[DFT-PBEsol] WS3 (Pm-3m): DOS within ~0.2 eV of EF = 0.622 states/eV per atom, average band velocity magnitude at EF = 5.418 10⁵ m/s, G_VRH = 44.14 GPa, aggregate Young's modulus Y (VRH) = 116.0 GPa, elastic tensor component C11 = 238.0 GPa, elastic tensor component C12 = 37.24 GPa
[DFT-PBEsol] monoclinic ordered AlP0.6As0.2Sb0.2 (Cm), on the lattice of Ga5P3AsSb (remark: doubtful: it relaxed to a cell whose proportions differ from the given one's by over 8%): DOS within ~0.2 eV of EF = 0.050 states/eV per atom
[DFT-PBEsol] tetragonal CoPdPt2Ge2Si2 (I4mm), +1.5% biaxial strain in the (001) plane: DOS within ~0.2 eV of EF = 0.220 states/eV per atom, energy relative to the unstrained structure = 5.126 meV atom⁻¹, average in-plane normal stress (+ tensile, − compressive) = 3.850 GPa
[DFT-PBEsol] orthorhombic RbP3C5 (Amm2): DOS within ~0.2 eV of EF = 0.114 states/eV per atom
[DFT-PBE] tetragonal EuPd2Ge2 (P4/nmm), +1.5% biaxial strain in the (110) plane (remark: doubtful): DOS within ~0.2 eV of EF = 1.097 states/eV per atom, degree of spin polarisation around EF = 54.66 %
[DFT (r2SCAN)] D019 Fe3Sn (P6_3/mmc), +1% biaxial strain in the (0001) plane: DOS within ~0.2 eV of EF = 0.571 states/eV per atom, degree of spin polarisation around EF = -33.81 %, largest local magnetic moment (spin contribution) = 2.731 μ_B [experimental value: unstrained Fe3Sn (D0_19, P63/mmc): ordered moment = 2.27 μB (for Fe, 77 K)]
[WC] CuPt-type GaAs0.5Sb0.5, on the lattice of Al2AsSb (remark: doubtful): DOS within ~0.2 eV of EF = 0.036 states/eV per atom
[DFT-PBE] orthorhombic PdNiGe2 (Pmn2_1), -1% uniaxial strain along [001]: DOS within ~0.2 eV of EF = 0.299 states/eV per atom
[RPBE] cubic TaIr2Ag (Fm-3m) (remark: doubtful): DOS within ~0.2 eV of EF = 0.237 states/eV per atom
[DFT-PBEsol] tetragonal Cu2MnGaSe4 (I-4), +1.6% biaxial strain in the (001) plane: DOS within ~0.2 eV of EF = 0.353 states/eV per atom, degree of spin polarisation around EF = 98.51 %, largest local magnetic moment (spin contribution) = 4.069 μ_B
[SCAN] Fe3Ga (Fm-3m), on the lattice of Fe3Si: DOS within ~0.2 eV of EF = 0.913 states/eV per atom, average band velocity magnitude at EF = 2.952 10⁵ m/s, degree of spin polarisation around EF = -58.25 %, largest local magnetic moment (spin contribution) = 2.393 μ_B [experimental value: unstrained Fe3Ga (Fm-3m): ordered moment = 1.7 μB (for Fe)]
[DFT (LDA)] hexagonal MoReS2Se2 (P-6m2), -0.8% biaxial strain in the (0001) plane: DOS within ~0.2 eV of EF = 0.341 states/eV per atom
[revPBE] hexagonal cobalt aluminide (P-6m2): DOS within ~0.2 eV of EF = 0.636 states/eV per atom, average band velocity magnitude at EF = 4.438 10⁵ m/s, degree of spin polarisation around EF = -26.23 %, largest local magnetic moment (spin contribution) = 0.772 μ_B
[DFT-PBE] hexagonal Ti4AlGeC2 (P-6m2), +2.4% biaxial strain in the (0001) plane: DOS within ~0.2 eV of EF = 0.391 states/eV per atom, energy relative to the unstrained structure = 15.38 meV atom⁻¹, average in-plane normal stress (+ tensile, − compressive) = 7.341 GPa
[DFT (r2SCAN)] rock-salt zirconium mononitride: DOS within ~0.2 eV of EF = 0.327 states/eV per atom, average band velocity magnitude at EF = 10.39 10⁵ m/s, G_VRH = 157.5 GPa, aggregate Young's modulus Y (VRH) = 394.3 GPa, elastic tensor component C11 = 562.3 GPa, elastic tensor component C12 = 115.9 GPa [experimental value: shear modulus = 157 GPa (cubic rocksalt), Young's modulus = 510 GPa (fcc), C11 = 471 GPa (295 K, neutron scattering), C12 = 88 GPa (295 K, neutron scattering)]
[DFT-PBE] trigonal TaNbWC3 (P3m1), -1.5% biaxial strain in the (0001) plane: DOS within ~0.2 eV of EF = 0.394 states/eV per atom, energy relative to the unstrained structure = 9.245 meV atom⁻¹, average in-plane normal stress (+ tensile, − compressive) = -8.823 GPa
[RPBE] monoclinic Fe2PtNi (P2/m): DOS within ~0.2 eV of EF = 0.890 states/eV per atom, average band velocity magnitude at EF = 3.136 10⁵ m/s, degree of spin polarisation around EF = -62.56 %, largest local magnetic moment (spin contribution) = 2.874 μ_B
[DFT-PBEsol] alpha-titanium, +3% uniaxial strain along [11-20]: DOS within ~0.2 eV of EF = 1.123 states/eV per atom, average band velocity magnitude at EF = 2.687 10⁵ m/s, energy relative to the unstrained structure = 4.797 meV atom⁻¹, uniaxial stress (tension positive) = 2.794 GPa
[LDA (VWN)] CaF2-type platinum dialuminide: DOS within ~0.2 eV of EF = 0.392 states/eV per atom, average band velocity magnitude at EF = 9.961 10⁵ m/s
[optB88-vdW] orthorhombic ordered FeS0.25Te0.75 (Pmm2), -1% biaxial strain in the (100) plane: DOS within ~0.2 eV of EF = 0.731 states/eV per atom, degree of spin polarisation around EF = -14.47 %, largest local magnetic moment (spin contribution) = 1.965 μ_B
[optB88-vdW] Fe3Co2Pd (P4/mmm), on the lattice of Fe3Co2Ni: DOS within ~0.2 eV of EF = 1.046 states/eV per atom, degree of spin polarisation around EF = -73.27 %, largest local magnetic moment (spin contribution) = 2.682 μ_B
[DFT-PBE] rhombohedral Ga2NSb (R3m), on the lattice of Ga2NAs: DOS within ~0.2 eV of EF = 0.263 states/eV per atom, average band velocity magnitude at EF = 5.388 10⁵ m/s
[DFT-PBEsol] FeB (Pnma), +1% biaxial strain in the (010) plane: DOS within ~0.2 eV of EF = 0.785 states/eV per atom, degree of spin polarisation around EF = -74.82 %, largest local magnetic moment (spin contribution) = 1.192 μ_B, energy relative to the unstrained structure = 1.925 meV atom⁻¹, average in-plane normal stress (+ tensile, − compressive) = 4.011 GPa [experimental value: unstrained FeB (Pnma): ordered moment = 1.1 μB (for Fe, 4 K, magnetisation)]
[DFT-PBEsol] tetragonal FeCo3Ni3Ge (P4mm), -3.6% uniaxial strain along [100], other dimensions held: DOS within ~0.2 eV of EF = 0.935 states/eV per atom, degree of spin polarisation around EF = -27.03 %, largest local magnetic moment (spin contribution) = 2.403 μ_B, energy relative to the unstrained structure = 12.84 meV atom⁻¹, uniaxial stress (tension positive) = -11.17 GPa
[DFT-PBE] monoclinic Au2Ag3Pd3In2 (Pm), Pm order with 58% unlike pairs: DOS within ~0.2 eV of EF = 0.339 states/eV per atom
[DFT-PBE] tetragonal TiWRu2 (P4/mmm): DOS within ~0.2 eV of EF = 0.742 states/eV per atom, average band velocity magnitude at EF = 4.353 10⁵ m/s
[r2SCAN+D4] trigonal copper gallium oxide (P3m1): DOS within ~0.2 eV of EF = 0.372 states/eV per atom, average band velocity magnitude at EF = 1.138 10⁵ m/s
[DFT (LDA)] tetragonal Ni3Cu4 (I4/mmm), at 16 GPa: DOS within ~0.2 eV of EF = 0.852 states/eV per atom, degree of spin polarisation around EF = -36.34 %, largest local magnetic moment (spin contribution) = 0.338 μ_B
[DFT (r2SCAN)] Si2CGe (P-4m2): DOS within ~0.2 eV of EF = 0.162 states/eV per atom
[DFT-PBE] monoclinic Mn3Ni3Sn2 (Pm), +2.4% uniaxial strain along [100]: DOS within ~0.2 eV of EF = 0.725 states/eV per atom, degree of spin polarisation around EF = -3.20 %, largest local magnetic moment (spin contribution) = 3.345 μ_B, energy relative to the unstrained structure = 2.941 meV atom⁻¹, uniaxial stress (tension positive) = 2.712 GPa
[RPBE] orthorhombic ZrNbSi2 (Pmmm): DOS within ~0.2 eV of EF = 0.580 states/eV per atom, average band velocity magnitude at EF = 5.151 10⁵ m/s
[DFT (r2SCAN)] orthorhombic ordered Zr0.5Ti0.5Si (Pmn2_1), -4.5% uniaxial strain along [010], other dimensions held (remark: doubtful: the average over energy may be far from the value at the Fermi level itself, and can even change the other way): DOS within ~0.2 eV of EF = 0.259 states/eV per atom